First-principles data

| Compound | Space group | Case | Method | Remark | Result | lab value |
|---|---|---|---|---|---|---|
| AgIn5Te8 | P-42m | - | r²SCAN+rVV10 | - | magnetic moment 0.00 μB per atom | - |
| CrO4V | C2/m | - | r²SCAN+U | - | volume 11.3 Å³ per atom | CrO4V (Cmcm): volume 11.38 Å³/atom (diffraction) |
| K3S4Ta | R3m | - | r²SCAN+rVV10 | - | volume 27.9 Å³ per atom | K3S4Ta (Pnma): volume 29.71 Å³/atom (293 K, diffraction) |
| Ni2O4Si | Fd-3m | temperature: 300, grain: 20 | Boltzmann equation in the hybrid HSE06 | - | mean width of the phonons, as a share of their frequency, at 300 K by the Boltzmann equation in HSE06 1.00 %; share of the lattice thermal conductivity that is tunnelling between modes at 300 K by the Boltzmann equation in HSE06 1.69 % | - |
| Cu3O4V | I-42m | - | PBEsol with ACBN0's U's | - | mean U of the most electronegative anion's p shell by ACBN0 5.3 eV | - |
| ordered Sr0.5Ca0.5NbO3 | Pmn21 | - | r²SCAN, for the best-conducting or the mean polarisation | - | energy of the lowest plasmon for the best-conducting or the mean polarisation 2.14 eV | - |
| Ru2Y | Fd-3m | start: r²SCAN | G0W0@r²SCAN | - | lifetime of electrons at 2 eV by G0W0 6.7 fs; inelastic mean free path of electrons at 2 eV by G0W0 1.9 nm; lifetime of holes at 2 eV by G0W0 3.3 fs; inelastic mean free path of holes at 2 eV by G0W0 1.1 nm; inelastic mean free path of electrons at 5 eV by G0W0 0.9 nm | - |
| BrCl3Zr5 | P3m1 | - | r²SCAN, from the Fermi surface | - | mean plasma frequency 1.72 eV | - |
| BeMgSe2 | I-42d | temperature: 300, grain: 20, mass of: Be, mass: 24.3 | Boltzmann equation in r²SCAN, with Be's mass set to 24.3 | - | mean lattice thermal conductivity at 300 K by the Boltzmann equation in r2SCAN, with one element's mass changed 17.14 W/(m K); lattice thermal conductivity in its best direction at 300 K by the Boltzmann equation in r2SCAN, with one element's mass changed 17.75 W/(m K); lattice thermal conductivity in its worst direction at 300 K by the Boltzmann equation in r2SCAN, with one element's mass changed 15.93 W/(m K); ratio of the best direction's lattice thermal conductivity to the worst's at 300 K by the Boltzmann equation in r2SCAN, with one element's mass changed 1.11; mean lattice thermal conductivity with one isotope of each element at 300 K by the Boltzmann equation in r2SCAN, with one element's mass changed 18.46 W/(m K); mean width of the phonons, as a share of their frequency, at 300 K by the Boltzmann equation in r2SCAN, with one element's mass changed 0.63 % | - |
| AsP2Ru3Ti3 | P3 | - | DFT-r2SCAN | - | density 7.65 g/cm³; energy above competing phases 24 meV/atom; cohesive energy 5.72 eV/atom; states at Fermi level 0.81 per eV per atom | - |
| Na4Li2GeSbS2 | I4/mmm | - | vdW-DF3-opt2 | - | formation energy -0.78 eV per atom | - |
| ZnSiN2 | I-42d | - | TASK | - | theoretical excess of the least direct gap over the band gap in TASK 0.13 eV | - |
| AuLuSi | F-43m | temperature: 300, bands: hse06, carriers: holes, doping: 19 | strained cells' levels (r²SCAN, without spin-orbit coupling) | - | holes' deformation potential 2.6 eV | - |
| AgAlGaNaO4 | P3m1 | - | DFT-HSE06 | - | theoretical band gap 3.25 eV | - |
| AlAuMgS3 | R3m | - | HSEsol | - | theoretical band gap 1.62 eV | - |
| Mn15O32W | Fmmm | - | r²SCAN+U | the magnetic order is undecided | largest atomic moment 2.76 μB; magnetisation 0.07 T; size of the spin polarisation at Fermi level 18 %; lead of parallel spins over the best other order -5 meV per magnetic atom | - |
| CoSSb | Pca21 | - | r²SCAN+rVV10 | - | volume 16.4 Å³ per atom | CoSSb (Pmn21): volume 17.15 Å³/atom (diffraction) |
| Dy3Ga2Sn3 | P-62m | - | DFT-r2SCAN | - | resistivity at 300 K of a square wire 8 nm wide in r2SCAN 37.9 μΩ cm | - |
| ordered Mg0.5Zn0.5Be2N2 | P-3m1 | - | DFT-r2SCAN | - | density 3.96 g/cm³; energy above competing phases 45 meV/atom; cohesive energy 4.73 eV/atom | - |
| H4Mg4Pt3 | I4/mmm | (110) surface plane | DFT-r2SCAN | - | surface energy 1.05 J/m² | - |
| GaHfIr2 | I4/mmm | gap: HSE06 | Meep, on PBEsol | - | mask's difference in best focus between two pitches 7.0 nm; contrast of the mask's dense lines 92.7 % | - |
| cubic perovskite BaO3Ti | - | (110) surface plane | DFT-r2SCAN | - | surface energy 1.17 J/m² | - |
| GeIn2Se | I-42d | - | DFT-HSE06 | - | theoretical band gap 0.49 eV | - |
| GaAlBi2 | I-42d | - | r²SCAN+rVV10 | - | formation energy 0.02 eV per atom | - |